Simulation summary

r²SCAN+D3(BJ) predicts that BrS [Aea2] (at 6 gigapascals) has a theoretical minimum vertical band gap of 2.002 eV.

PET-OMat-S (machine-learned potential) gives CsMgCuSe2 [Cmme] a compression modulus of 18 GPa.

DD-r²SCANH gives tin sulfide (SnS₂) [Ibam] a theoretical bandgap energy of 3.7 eV. In the lab, SnS2 (P-3m1) shows a band gap of 2.17 eV.

DFT (PBEsol) predicts that strontium indium oxide (Sr₃InO) [Pm3̄m] has a formation enthalpy of -1.3 eV per atom.

r2SCAN meta-GGA gives Cl₅Cs₂GeI [I4mm] ((110) biaxial strain, ε = -0.75%) a unit cell dimension a of 7.702 Å, a c-axis length of 10.03 Å, a density of 3.588 g/cm3, an avg. NN distance rNN of 2.673 Å, a minimum distance from Cl to its nearest neighbors of 2.292 Å and a maximum distance from Cl to its first-shell neighbors of 2.335 Å.

DFT (PBEsol) gives AlAsO4 [Cmmm] a compression modulus of 225 GPa. Experiment gives AlAsO4 (low-quartz type, P3121) a bulk modulus of 36 GPa (single crystal, single-crystal X-ray diffraction in diamond-anvil cell).

DFT (PBEsol) gives ordered Sn₀.₂₅Ge₀.₁₂₅Si₀.₆₂₅ [P4̄2m] a formation enthalpy of 0.1 eV per atom.

DFT (PBEsol) gives HfO₄Si [I4₁/amd] (at 20 gigapascals) a volume per atom of 10 Å3/atom. When HfO4Si (I41/amd) at ambient pressure is measured, the volume is 10.73 Å³/atom (diffraction).

DFT (PBEsol) gives magnesium beryllium zinc oxide (MgBeZn₂O₄) [I4̄2m] a formation enthalpy of -2.1 eV per atom.

DFT (PBEsol) predicts that Sr3Y4O9 [R3] has a mean electronic dielectric constant ε∞ of 3.978, a long-wavelength index of refraction (isotropic average) of 1.994 and an optical birefringence (extraordinary minus ordinary) of 0.017.

DFT (PBEsol) predicts that Li3TaSe4 [P-43m] has a static dielectric constant κ of 4.

DFT (PBEsol) gives the Au-Zn compound AuZn [Pnma] a formation enthalpy of -0.2 eV per atom. Experiment gives AuZn (Pm-3m) a formation enthalpy of -46.1 kJ/mol (298 K).

DFT (PBEsol) gives the La-Y-Au-Hg compound La₅YAu₄Hg₂ [I4mm] (remark: without LO-TO splitting) a top zone-centre optical mode of 130 cm-1.

HSE06 hybrid DFT predicts that the Ti-Ir compound TiIr₇ [Fm3̄m] ((001) biaxial strain, ε = +2%) has a lowest optical phonon frequency at Γ (imaginary shown as negative) of 97.55 cm-1.

revPBE0 gives cadmium sulfide (CdS) [R3m] a theoretical bandgap energy of 3.0 eV. Measurements on CdS (phase not stated) find a band gap of 2.5 eV (macroscopic crystal).

PBEsol+DMFT predicts that palladium bromide (PdBr₄) [I4₁md] has a largest local d moment surviving at long times in the paramagnet of 0.064 μB, a largest instantaneous d-shell magnetic moment of 0.974 μB and a quasiparticle mass enhancement factor m*/mb of 1.019.